DFT results

ZnSnS2 (P3m1, #156) by rev-vdW-DF2 => mean atomic volume 23.7 Å3/atom
TaMoRuNi5 (Pmm2) by PBEsol => mean atomic volume 12.2 Å3/atom
Sc5PdAl4 (P4/mmm) by PET-OMat-S (machine-learned potential) => mean atomic volume 19.1 Å3/atom
Pb4STe3 (R-3m, #166), R3m-type order, 25% pairs of dissimilar atoms by r2SCAN => mean atomic volume 32.6 Å3/atom
PbSi2Ge3 (C222, #21) by PBEsol => mean atomic volume 24.2 Å3/atom
Rb2SiSb2 (Ibam, #72), +0.5% equibiaxial strain in (010) by r2SCAN => mean atomic volume 39.8 Å3/atom
Na2LiVH6 (Fm-3m) by PBEsol => mean atomic volume 10.1 Å3/atom
Rh4TiMg3 (P4/mmm, #123), +1.2% uniaxial deformation along [001] by PBEsol => mean atomic volume 14.5 Å3/atom
Pb7Ir3 (Im-3m, #229) by PBEsol => mean atomic volume 23.4 Å3/atom
Cd3Sn2Se2Te3 (Imm2, #44) by PET-OMAD-S (machine-learned potential) => mean atomic volume 26.5 Å3/atom
MnSr2N2O8 (C2/m, #12) by r2SCAN => mean atomic volume 13.4 Å3/atom
IrFe3Si4 (R3, #146) by PET-OMat-S (machine-learned potential) => mean atomic volume 11.7 Å3/atom
GdNi2P2 (I4/mmm), -1.6% uniaxial strain along [100] by MACE-MPA-0 (machine-learned potential) => mean atomic volume 14.3 Å3/atom
Ruddlesden-Popper Ba2ZrO4 (I4/mmm) by vdW-DF2 => mean atomic volume 18.0 Å3/atom; vs experiment: volume 17.16 Å³/atom (diffraction)
Cu4NiSr (P-6m2, #187) by PBEsol => mean atomic volume 15.0 Å3/atom
IrLi2AgH6 (P-3m1, #164), -0.5% equibiaxial strain in (0001) by PET-MAD-S 1.6+D3(BJ) (machine-learned potential) => mean atomic volume 9.9 Å3/atom
Ti6CO2 (P-31m) by mBEEF => mean atomic volume 12.4 Å3/atom
demicheleite-(Br) (bismuth thiobromide) by r2SCAN+D4 => mean atomic volume 27.7 Å3/atom; vs experiment: volume 26.00 Å³/atom (diffraction)
zinc(II) sulfide (P63mc, #186), +2.25% uniaxial deformation along [1-100] by r2SCAN => mean atomic volume 19.7 Å3/atom; vs experiment: unstrained ZnS (16-layer polytype, P63mc): volume 19.78 Å³/atom (diffraction)
Ga3Al3As2Sb4 (P3m1), -2.4% biaxial strain in the (10-10) plane by optPBE-vdW => mean atomic volume 27.5 Å3/atom
Zn2Ag3CuSi2S8 (P1, #1), +2% uniaxial deformation along [010] by r2SCAN => mean atomic volume 20.1 Å3/atom
BiFe2Sr2SbN (Cm, #8) by PBEsol => mean atomic volume 21.6 Å3/atom
PbSnS2 (Amm2) by r2SCAN+rVV10 => mean atomic volume 24.7 Å3/atom
Sn4CuAu2 (C2/m, #12), pressure: 2 GPa by PBEsol => mean atomic volume 21.5 Å3/atom